Simulation summary

## AgPdV2S4 in P-3m1
WC results
density of states within about 0.4 eV of the Fermi level: 0.442 states/eV per atom

## AlCu4Ti3 in Pmm2, Zn dopant on an Al site, sublattice concentration 1/4
GGA-PBEsol results
density of states within about 0.4 eV of the Fermi level: 0.712 states/eV per atom

## PtAg3 in Pm-3m, Bi substituting for Pt, 1 in 8
HSE results
density of states within about 0.4 eV of the Fermi level: 0.220 states/eV per atom

## Al6RuIrTa4 in P-3m1
HSE results
density of states within about 0.4 eV of the Fermi level: 0.424 states/eV per atom

## Al5Ti2Zr in C2/m, neutral Al vacancy (next to 6 Al, 4 Ti and 2 Zr), periodic cell with 32 atoms
HSE results
density of states within about 0.4 eV of the Fermi level: 0.402 states/eV per atom

## ordered Hf0.25Zr0.5Ti0.25N in P3m1, neutral Hf-on-Ti antisite defect, periodic cell with 32 atoms
WC results
density of states within about 0.4 eV of the Fermi level: 0.287 states/eV per atom

## Sn4TaTi in I4/mcm
HSE results
density of states within about 0.4 eV of the Fermi level: 0.430 states/eV per atom

## Heusler FeCo2Si
vdW-DF2 results
density of states within about 0.4 eV of the Fermi level: 1.200 states/eV per atom
spin polarisation near the Fermi level: -66.92 %
largest spin moment on one atom: 2.740 μB
measured: ordered moment 2.6 μB (L2_1 full Heusler, for Fe, 300 K, XMCD at L2)

## GaCr2N MAX phase
BEEF-vdW results
density of states within about 0.4 eV of the Fermi level: 0.951 states/eV per atom
spin polarisation near the Fermi level: 10.72 %
largest spin moment on one atom: 0.653 μB
measured: ordered moment 1.56 μB (for Cr, 6 K, neutron powder diffraction)

## alpha-ThSi2-type LaGe2, Si dopant on a Ge site, sublattice concentration 1/20
GGA-PBEsol results
density of states within about 0.4 eV of the Fermi level: 0.460 states/eV per atom

## Sc6In2N in Fm-3m
BEEF-vdW results
density of states within about 0.4 eV of the Fermi level: 0.926 states/eV per atom

## Hf2Se3Te in P3m1, neutral Se vacancy (site 4 of 6), 36-atom cell
HSE06+D3(BJ) results
density of states within about 0.4 eV of the Fermi level: 0.275 states/eV per atom

## Zr3MgC2 in P63/mmc, neutral Mg-on-Zr antisite defect (6-fold site), periodic cell with 36 atoms
r²SCAN results
density of states within about 0.4 eV of the Fermi level: 0.547 states/eV per atom

## ordered MgGa4.5Al0.5 in P4/mmm, Si dopant on a Ga site (site 1 of 4), sublattice concentration 1/18
DFT-LDA results
density of states within about 0.4 eV of the Fermi level: 0.380 states/eV per atom

## TaNb4VC3 in P3m1, B substituting for C (next to 3 Nb and 3 V), 1 in 12
r2SCAN+SOC results
density of states within about 0.4 eV of the Fermi level: 0.444 states/eV per atom

## Ta3NbZn4 in I4mm
r²SCAN results
density of states within about 0.4 eV of the Fermi level: 0.769 states/eV per atom
energy of mixing from TaZn and NbZn in the P4/nmm structure: 0.558 meV/atom

## D024 Pt3Ti, Hf dopant on a Ti site (site 2 of 2), sublattice concentration 1/8
GGA-PBEsol results
density of states within about 0.4 eV of the Fermi level: 0.501 states/eV per atom

## NbTiSe in P4/nmm, Br dopant on a Se site, sublattice concentration 1/8
r2SCAN+D3(BJ)-ATM results
density of states within about 0.4 eV of the Fermi level: 0.573 states/eV per atom

## Zn8LaMg4 in C2/m, Li dopant on a Mg site, sublattice concentration 1/8
r²SCAN results
density of states within about 0.4 eV of the Fermi level: 0.287 states/eV per atom

## C2Sn5Pb in Pmm2
rev-vdW-DF2 results
density of states within about 0.4 eV of the Fermi level: 0.375 states/eV per atom

## Ga3Pt4La2Si in C222
WC results
density of states within about 0.4 eV of the Fermi level: 0.534 states/eV per atom

## ZnCoY2 in Fm-3m, neutral Co-on-Zn antisite defect, periodic cell with 32 atoms
GGA-PBEsol results
density of states within about 0.4 eV of the Fermi level: 0.747 states/eV per atom
spin polarisation near the Fermi level: -3.82 %
net spin moment of the cell: 2.716 μB
largest spin moment on one atom: 0.723 μB

## Sc4PS4 in I4/m, neutral S vacancy, periodic cell with 36 atoms
r²SCAN results
density of states within about 0.4 eV of the Fermi level: 0.339 states/eV per atom

## NiPtGe2 in P21/m, Au dopant on a Pt site, 25% Au-doped
GGA-PBEsol results
density of states within about 0.4 eV of the Fermi level: 0.352 states/eV per atom